{"formula": "HgPb3SeTe3", "sg": "Amm2", "xc": "HISS", "mean atomic volume [A^3/atom]": 33.5}
{"formula": "GeSi4Sn", "sg": "P3m1", "case": "pressure: 1 GPa", "xc": "GFN1-xTB (tight binding)", "mean atomic volume [A^3/atom]": 23.6}
{"formula": "intermetallic Zr8AgAuIn2", "sg": "C2/m", "case": "ε_biax = +2% in the (001) plane", "xc": "HISS+SOC", "mean atomic volume [A^3/atom]": 21.7}
{"formula": "BaSrTe2 (barium strontium telluride)", "sg": "R3m", "xc": "PET-MAD-S 1.6 (machine-learned potential)", "mean atomic volume [A^3/atom]": 40.6}
{"formula": "intermetallic YPdZn4", "sg": "R3m", "xc": "WC", "mean atomic volume [A^3/atom]": 16.3}
{"formula": "ZrCoBi", "sg": "F-43m", "case": "-2% uniaxial strain along [110]", "xc": "DFT (PBEsol)", "mean atomic volume [A^3/atom]": 19.1}
{"formula": "B2IrN2NiY2", "sg": "P-4m2", "xc": "DFT (r2SCAN)", "mean atomic volume [A^3/atom]": 12.0}
{"formula": "O8SiZr3", "sg": "I-42m", "xc": "rigid-ion Morse (force field)", "mean atomic volume [A^3/atom]": 10.9}
{"formula": "intermetallic Ni2CuSn", "sg": "P4/mmm", "lab value": "Ni2CuSn (Fm-3m): volume 13.05 Å³/atom (diffraction)", "xc": "DFT (PBEsol)", "mean atomic volume [A^3/atom]": 12.8}
{"formula": "Ir4As4TeSe3", "sg": "R3", "xc": "DFT (PBEsol)", "mean atomic volume [A^3/atom]": 18.0}
{"formula": "intermetallic Sc2RhPt", "sg": "P4/mmm", "xc": "r2SCAN-L", "mean atomic volume [A^3/atom]": 17.3}
{"formula": "BaCaLi2P2", "sg": "P-3m1", "xc": "PET-OMAD-S (machine-learned potential)", "mean atomic volume [A^3/atom]": 21.4}
{"formula": "Si5GeSn4", "sg": "I-4m2", "case": "at 8 GPa", "xc": "DFT (r2SCAN)", "mean atomic volume [A^3/atom]": 23.6}
{"formula": "P4Si3", "sg": "Fd-3m", "xc": "PBEsol+D3(BJ)", "mean atomic volume [A^3/atom]": 16.4}
{"formula": "TiAg", "sg": "Pmma", "lab value": "TiAg (P4/mmm): volume 17.17 Å³/atom (diffraction)", "xc": "hybrid DFT (HSE06)", "mean atomic volume [A^3/atom]": 17.4}
{"formula": "C15 TaV2", "case": "uniaxial strain ∥ [110]: -3%", "lab value": "unstrained TaV2 (Fd-3m): volume 15.29 Å³/atom (diffraction)", "xc": "mBEEF", "mean atomic volume [A^3/atom]": 14.6}
{"formula": "Cd4S2SeTe", "sg": "R3m", "case": "uniaxial strain ∥ [1-100]: +0.75%", "xc": "DFT (r2SCAN)", "mean atomic volume [A^3/atom]": 28.6}
{"formula": "Cl2Cs2F4Pt", "sg": "I4/mmm", "case": "uniaxial strain ∥ [001]: +2%", "xc": "PET-MAD-S 1.6+D3(BJ) (machine-learned potential)", "mean atomic volume [A^3/atom]": 22.4}
{"formula": "BaPbBO3Br", "sg": "P3", "xc": "SevenNet-0 (machine-learned potential)", "mean atomic volume [A^3/atom]": 23.9}
{"formula": "SnGe3", "sg": "P-4m2", "case": "-0.5% biaxial strain in the (001) plane", "xc": "GFN1-xTB (tight binding)", "mean atomic volume [A^3/atom]": 26.0}
{"formula": "Na2SrSiO4", "sg": "I-42m", "xc": "SOGGA11", "remark": "doubtful: it relaxed to a cell whose proportions differ from the given one's by over 8%", "mean atomic volume [A^3/atom]": 15.0}
{"formula": "Ba2LaNbO6 (barium lanthanum niobium oxide)", "sg": "I4/m", "lab value": "Ba2LaNbO6 (C2/m): volume 15.61 Å³/atom (300 K, diffraction)", "xc": "DFT (r2SCAN)", "mean atomic volume [A^3/atom]": 16.2}
{"formula": "Hf2Si (hafnium silicide)", "sg": "I4/mcm", "case": "ε_biax = -1.2% in the (001) plane", "xc": "PET-OMAD-S (machine-learned potential)", "mean atomic volume [A^3/atom]": 18.0}
{"formula": "CoAlGe (cobalt aluminum germanide)", "sg": "P4/nmm", "case": "ε_biax = -1% in the (110) plane", "xc": "r2SCAN+rVV10", "mean atomic volume [A^3/atom]": 13.8}
{"formula": "In2GaTe3 (indium gallium telluride)", "sg": "P-3m1", "case": "ε_biax = +2% in the (0001) plane", "xc": "PET-MAD-S 1.6 (machine-learned potential)", "mean atomic volume [A^3/atom]": 29.2}
{"formula": "intermetallic BaCaMg2", "sg": "P4/mmm", "xc": "MACE-MPA-0 (machine-learned potential)", "mean atomic volume [A^3/atom]": 36.3}
{"formula": "Ca3MoO6 (calcium molybdenum oxide)", "sg": "R-3", "xc": "r2SCAN+rVV10", "mean atomic volume [A^3/atom]": 13.7}
{"formula": "intermetallic NbV3Au3", "sg": "P6mm", "xc": "DFT (PBEsol)", "remark": "not the ground state; doubtful", "mean atomic volume [A^3/atom]": 16.0}
{"formula": "GeO2", "sg": "P2_1/c", "lab value": "GeO2 (P42/mnm): volume 9.26 Å³/atom (diffraction)", "xc": "DFT (PBEsol)", "mean atomic volume [A^3/atom]": 15.2}
{"formula": "SnSi4Ge5", "sg": "Imm2", "xc": "PET-MAD-S 1.6 (machine-learned potential)", "mean atomic volume [A^3/atom]": 22.7}
{"formula": "Si4Ge3Sn", "sg": "R3m", "xc": "rev-vdW-DF2", "mean atomic volume [A^3/atom]": 23.4}
{"formula": "intermetallic NbAg2Au2", "sg": "Cm", "xc": "hybrid DFT (HSE06)", "mean atomic volume [A^3/atom]": 17.3}